Simulation summary

Cd₂SSe in P3m1, No. 156, (11-20) surface, 8.6 Å thin film | revTPSS | ionisation energy: 6.02 eV
Ba₃O₉Ru₂Zr in P6₃/mmc, No. 194, neutral Ru monovacancy (V_Ru), 30-atom cell, μi = μi(pure element) | GGA-PBEsol | E_form: 4.44 eV
Pt₆Si₂Ti in P3, No. 143, As-for-Si substitution (As_Si) (site 1 of 2), site fraction 1/6 | GGA-PBEsol | energy of substitution: 1.42 eV
MgSc in C2/m | MACE-MPA-0 (machine-learned potential) | enthalpy of formation: 0.00 eV atom⁻¹
bismuth oxytelluride in I4/mmm, No. 139 | GGA-PBEsol | a-axis length: 3.968 Å | unit-cell edge length c: 12.62 Å; vs measured: a = 3.98, c = 12.7 Å (tetragonal layered)
CoMoSi in F-43m, No. 216, (110) surface, 9.8 Å thin film | r²SCAN | E_vac − EF: 4.73 eV
silicon dioxide, (001) slab, approximately 9 Å thick | r²SCAN | calculated E_gap: 4.23 eV
AlAs₅Ga₅P in Pm, No. 6, neutral As on the Ga site (As_Ga) (site 5 of 5), periodic cell with 24 atoms | GGA-PBE | average outward movement of the atoms coordinating the defect site: 0.106 Å | maximum host-atom displacement Δr_max: 0.170 Å
AsCdPSn in R3m, No. 160, (11-20) surface, 6.4 Å thin film | PET-OMat-S (machine-learned potential) | surface energy σ: 0.40 J/m^2
Nb₂O₈RuV in Immm, No. 71 | PBEsol+U (remark: doubtful) | magnetic moment: 0.05 μB per atom
magnesium metal in Im-3m, No. 229 | GGA-PBEsol | cell volume per atom: 22.5 Å³/atom; vs measured: Mg (P63/mmc): volume = 23.24 Å³/atom (diffraction)
Sb4SeTe5 in C2/m, sheet, 1 layer | rev-vdW-DF2 | ionisation energy: 5.14 eV
Al₃BGaInP₆ in Cm, No. 8 | GGA-PBE (remark: doubtful: it includes the strain energy of another functional's geometry) | InGa₂Al₃P₆–InB₂Al₃P₆ mixing energy (Cm endmembers as reference): 30.54 meV/atom
HfNbS4 in P2/m, sheet, 2 layers | DFT-LDA (remark: doubtful) | N(E) within ~0.2 eV of EF: 0.408 states/eV per atom
C₃NbTaTi in Cm, No. 8, neutral Nb monovacancy (V_Nb), +0.75% biaxial strain in the (10-10) plane, 24-atom supercell | GGA-PBE | N(E) within ~0.4 eV of EF: 0.244 states/eV per atom
In4Se3S in C2/m, sheet, 1 layer | r²SCAN+D4 (remark: doubtful) | electron affinity: 4.26 eV
C₂N₂Nb₇Ta in Pm, No. 6 | PET-OMat-S (machine-learned potential) | cell volume per atom: 14.1 Å³/atom
Al4P2AsSb in Pm | GFN1-xTB (tight binding) | maximum zone-centre phonon frequency ω_max of the modelled cell: 415.9 1/cm
Al₂GaP₄Sc in P4/mmm, No. 123, (110) surface, 7.7 Å thin film | DFT-LDA | E_vac − EF: 4.91 eV
YRe2SiB in Cmcm | GGA-PBEsol | enthalpy of formation: -0.45 eV atom⁻¹
In₃Ni₂ in P-3m1, No. 164, (10-10) surface, 7.5 Å thin film | DFT-LDA | surface energy σ: 1.71 J/m^2
Mn5Pt3Ni4 in Pm | r²SCAN (remark: not the ground state) | magnetic moment: 1.88 μB per atom
LiAuSn in P63/mmc, Cd substituting for Au, 25% Cd | GGA-PBE (remark: doubtful) | a-axis length: 4.764 Å | unit-cell edge length c: 6.302 Å
CGe₃Si₄ in Amm2, No. 38, neutral H interstitial (Hᵢ), 32-atom cell, μi = μi(pure element) | GGA-PBEsol | E_form: -1.32 eV